{"compound": "aluminium nitride (AlN)", "space_group": "Fd-3, No. 203", "method": "HSE", "computed least direct gap [eV]": 4.17, "lab value": "AlN (F-43m): smallest direct gap = 5.93 eV (film, spectroscopic ellipsometry)"}
{"compound": "Rb3LuNb2O8 (rubidium lutetium niobium oxide)", "space_group": "P-3m1, No. 164", "method": "G0W0 from r2SCAN", "computed excess of the least direct gap over the band gap by G0W0, before the exciton [eV]": 0.10}
{"compound": "Co2CrGe (cobalt chromium germanide)", "space_group": "Fm-3m, No. 225", "system": "u: 6.1, j: 0.35, double counting: fixed, bands: pbesol, kelvin: 600", "method": "PBEsol+DMFT at 600 K with U = 6.1 eV, J = 0.35 eV and a fixed double counting, paramagnetic", "paramagnet's gap by DMFT [eV]": 0.0, "mass enhancement by DMFT": 1.81, "electronic heat capacity coefficient γ by DMFT, per formula unit [mJ/(mol K²)]": 45.9, "paramagnet's largest lasting local moment along one axis by DMFT [μB]": 1.12, "largest instantaneous local moment along one axis by DMFT [μB]": 2.06}
{"compound": "Pb3PoS2", "space_group": "R-3m, No. 166", "method": "r2SCAN+rVV10", "formation energy [eV/atom]": -0.46}
{"compound": "MnInSi (manganese indium silicide)", "space_group": "P4/nmm, No. 129", "method": "r²SCAN", "density [g/cm³]": 6.56, "energy above competing phases [meV/atom]": 174, "cohesive energy [eV/atom]": 3.48, "states at Fermi level [per eV per atom]": 0.51}
{"compound": "O6Sb2TiZn", "space_group": "P1, No. 1", "method": "r2SCAN+rVV10", "volume [Å³/atom]": 13.5}
{"compound": "InThMo2N5", "space_group": "R3", "method": "r²SCAN", "formation energy [eV/atom]": -0.74}
{"compound": "rubidium polyphosphate (RbPO3)", "space_group": "P1, No. 1", "system": "(100) slab", "method": "r²SCAN", "surface energy [J/m2]": 0.30}
{"compound": "Ti7Mn8Sn5 intermetallic", "space_group": "I-4m2, No. 119", "method": "r2SCAN+DMFT at 600 K with a fixed double counting", "magnetic ions' share of the states at the poorer edge of the gap by DMFT, taken as 0 if there is no gap or a wide band sets it [%]": 0.00}
{"compound": "Cu2NbO3", "space_group": "P-1", "method": "r²SCAN", "density [g/cm³]": 5.52, "energy above competing phases [meV/atom]": 110, "cohesive energy [eV/atom]": 5.49, "states at Fermi level [per eV per atom]": 0.08}
{"compound": "TaAu2 intermetallic", "space_group": "I4/mmm, No. 139", "method": "r²SCAN", "mean linear thermal expansion at 300 K in the full quasi-harmonic approximation by r2SCAN [10⁻⁶/K]": 11.7, "share of the positive part of the expansion at 300 K that modes with a negative Grüneisen parameter cancel, by r2SCAN [%]": 0.00}
{"compound": "Tl5Si2 (thallium silicide)", "space_group": "R-3m, No. 166", "method": "r²SCAN", "density [g/cm³]": 9.19, "energy above competing phases [meV/atom]": 345, "cohesive energy [eV/atom]": 2.48, "states at Fermi level [per eV per atom]": 0.51}